* Hf2ZrGe2 in P4/mbm: PET-OMat-S (machine-learned potential) Hill shear modulus 79.04 GPa, E_VRH 196.0 GPa, elastic modulus C11 247.5 GPa, elastic modulus C12 56.19 GPa, elastic modulus C13 82.71 GPa, elastic modulus C33 193.8 GPa
* Lu2Ge2Te7 in C2/m: DFT-PBEsol computed energy band gap 0.00 eV
* C10H8As3O6Nb in C2: DFT-PBEsol conduction-band effective mass 0.99 m_e
* TiVGe2 in Pmm2, under biaxial strain of +3% in the (100) plane: DFT-PBEsol computed energy band gap 0.00 eV
* MgCoGe in P4/nmm: DFT-PBEsol density of electronic states g(E) within roughly 0.2 eV on either side of the Fermi level 0.600 states/eV per atom, Hill shear modulus 51.52 GPa, E_VRH 132.0 GPa, elastic modulus C11 177.1 GPa, elastic modulus C12 63.77 GPa, elastic modulus C13 64.78 GPa
* HAlSO5 in C2/c: PBEsol+D3(BJ) hole eff. mass (directional harmonic avg.) 2.232 m_e
* SrPbTe2 in P4/mmm: DFT-r2SCAN Hill shear modulus 22.14 GPa, E_VRH 55.72 GPa, elastic modulus C11 67.92 GPa, elastic modulus C12 36.52 GPa, elastic modulus C13 10.32 GPa
* Hf2WS2Se4 in P3m1, uniaxial strain ε = +2.4% along [1-100]: rev-vdW-DF2 lattice parameter a 3.532 Å, c-axis lattice parameter 19.71 Å, mass density 7.298 g/cc, nearest-neighbor distance averaged over all atoms 2.600 Å, minimum first-shell coordination distance d_min of W 2.493 Å, longest W bond length in the first coordination shell 2.526 Å
* Bi4In4Se8TeS3 in Pm: PET-MAD-S 1.6+D3(BJ) (machine-learned potential) heat of formation -0.55 eV atom⁻¹
* Pb4CdTe5 in I4/mmm, +2% biaxial strain in the (001) plane, other dimensions held: DFT-PBEsol computed minimum direct band gap 0.861 eV
* Cd3Zn2STe4 in Cm: DFT-PBEsol cell volume per atom 29.5 Å³/atom
* Ti3Nb2Cr2 in C2/m: DFT-r2SCAN density of electronic states g(E) within roughly 0.2 eV on either side of the Fermi level 1.283 states/eV per atom
* SiC2N4 in Pn-3m, ε_biax = +3.6% in the (111) plane, all other strains zero: DD-PBE0 photon energy at which the absorption coefficient reaches 10 μm⁻¹ 7.562 eV, reflectivity R(λ = 589 nm) 4.123 %, refractive index at 589 nm 1.510, absorption index k at 589 nm 0.000, refractive index at 193 nm 1.804, absorption index k at 193 nm 0.000
* LuCu2Si in Cmcm, ε_biax = +2% in the (100) plane, all other strains zero: DFT-r2SCAN nearest-neighbor distance averaged over all atoms 2.556 Å, minimum first-shell coordination distance d_min of Lu 2.858 Å, longest Lu bond length in the first coordination shell 3.161 Å
* PbCd3SeTe3 in Pmm2, under biaxial strain of +0.5% in the (001) plane: B3LYP computed energy band gap 2.08 eV
* KRbLa2O4 in P-6m2: DFT-PBEsol (remark: without LO-TO splitting) highest optical phonon frequency at Γ 431 cm⁻¹
* TiNb3S4Se4 in P3m1, at a pressure of 4.5 GPa: r2SCAN+D3(BJ) lattice parameter a 3.354 Å, c-axis lattice parameter 23.75 Å, mass density 5.530 g/cc, nearest-neighbor distance averaged over all atoms 2.484 Å, minimum first-shell coordination distance d_min of Ti 2.395 Å, longest Ti bond length in the first coordination shell 2.549 Å
* GeIrSi in Pnma: PET-OMat-S (machine-learned potential) cell volume per atom 15.8 Å³/atom
* IrPtRh4Ni2Al8 in Imm2, -4.5% axial strain along [001] at fixed cross-section: DFT-r2SCAN density of electronic states g(E) within roughly 0.4 eV on either side of the Fermi level 0.443 states/eV per atom, stress along the uniaxial loading direction (positive for tension) -18.37 GPa
* Cs2Al2Se3S in Pm: mBEEF (remark: doubtful: it includes the strain energy of another functional's geometry) heat of formation -1.40 eV atom⁻¹
* CrSbBi in C2/m: DFT-HSE06 (remark: doubtful: it includes the strain energy of another functional's geometry) heat of formation 0.54 eV atom⁻¹
* SnSe2 in I4/mcm: rSCAN (remark: doubtful: it includes the strain energy of another functional's geometry) heat of formation -0.20 eV atom⁻¹; vs measured: SnSe2 (P-3m1): formation enthalpy -120 kJ/mol (298 K, thermochemical tables)
* Ca2TeF2 in P-3m1, under biaxial strain of -0.5% in the (11-20) plane: r2SCAN+SOC conduction-band effective mass 0.55 m_e
* AuC6F5 in Cmcm: rev-vdW-DF2 cell volume per atom 13.1 Å³/atom